Computed values

In experiments on Si3N4 (P63/m), the highest zone-centre phonon is 1047 cm⁻¹ (Raman). DFT (PBEsol) gives beta-silicon nitride (P63/m starting geometry) (remark: without LO-TO splitting) a top zone-centre optical mode of 1040 cm^-1.